Calculated properties

At the PET-OMat-S (machine-learned potential) level, In3 Ni4 Sb1 Sn2 (P3m1, No. 156) shows a volume of 19.2 Å³ per atom.
According to DFT-r2SCAN, Pb2Sn2S3Se (R-3m) has a volume of 26.3 Å³ per atom.
According to MACE-MPA-0+D3(BJ) (machine-learned potential), ordered CdSnP0.5Sb1.5 (C2, No. 5) ((001) biaxial strain, ε = +2.4%) has a volume of 32.1 Å³ per atom.
At the DFT-HSE06 level, Ca1 O6 V2 (C2/m, No. 12) ((001) biaxial strain, ε = +2.4%) shows a volume of 15.5 Å³ per atom.
According to EAM (force field), Mo1 Ni3 Pt4 (I4/mmm, No. 139) (at 4.5 GPa) has a volume of 13.1 Å³ per atom.
According to EAM (force field), Au3 Zr1 (Pmmn, No. 59) ((010) biaxial strain, ε = -1.5%) (remark: doubtful: it relaxed to a cell whose proportions differ from the given one's by over 8%) has a volume of 19.1 Å³ per atom.
According to DFT (LDA), O1-NiO2 (P-3m1, No. 164) (initial structure: C2/m) has a volume of 9.2 Å³ per atom.
According to DFT-PBEsol, ZrZnInAl (Pmmm) has a volume of 18.0 Å³ per atom.
At the DFT-PBEsol level, Cu1 Ge2 P3 (Cc, No. 9) shows a volume of 19.1 Å³ per atom.
In experiments on Ta2C (P-3m1), the volume is 13.77 Å³/atom (293 K, diffraction). At the DFT-PBEsol level, α-Ta2C shows a volume of 13.7 Å³ per atom.
In experiments on Bi2 Se2 Te1 (R-3m), the volume is 29.43 Å³/atom (diffraction). According to rVV10, Bi2 Se2 Te1 (Pm, No. 6) has a volume of 32.1 Å³ per atom.
According to DFT-HSE06, cubic Ba2BiTaO6 (Fm-3m, No. 225) (at 2.5 GPa) has a volume of 15.6 Å³ per atom.
At the SevenNet-l3i5 (machine-learned potential) level, C1 Ga2 Mo2 (P6_3/mmc, No. 194) (uniaxial strain ∥ [0001]: +0.8%) shows a volume of 14.9 Å³ per atom.
According to DFT-HSE06, Cl6 Cu2 In1 Tl1 (R-3, No. 148) has a volume of 28.5 Å³ per atom.
According to DFT-HSE06, ordered In0.6Al0.2Ga0.2P0.4As0.6 (Pm, No. 6) has a volume of 25.1 Å³ per atom.
At the PET-OMat-S (machine-learned potential) level, Cs2CaMn2Te4 (C2/m) shows a volume of 38.0 Å³ per atom.
According to DFT-r2SCAN, Ca1 N1 Rh1 (P4_2/mmc, No. 131) has a volume of 16.3 Å³ per atom.
In experiments on GeSe (Pnma), the volume is 22.91 Å³/atom (diffraction). At the DFT-HSE06 level, GeSe (Pm-3m) shows a volume of 20.2 Å³ per atom.
According to DFT-r2SCAN, Ti3VRu2Si4 (Amm2) (+3% uniaxial strain along [010]) has a volume of 14.5 Å³ per atom.
According to PET-OMat-S (machine-learned potential), ordered In0.8Ga0.2Sb (R-3m, No. 166) (at 2 GPa) (remark: doubtful: it relaxed to a cell whose proportions differ from the given one's by over 8%) has a volume of 26.8 Å³ per atom.
According to rev-vdW-DF2, InGa2TeSe2 (P3m1) (-1% biaxial strain in the (0001) plane) has a volume of 28.1 Å³ per atom.
At the SevenNet-l3i5 (machine-learned potential) level, K2 Rb1 S6 Yb3 (C2/m, No. 12) shows a volume of 27.9 Å³ per atom.
According to DFT-PBEsol, Ag2HfSe3 (C2/m) has a volume of 22.7 Å³ per atom.
At the r²SCAN+rVV10 level, Al1 B2 N3 (C2/m, No. 12) (at 0.5 GPa) shows a volume of 10.1 Å³ per atom.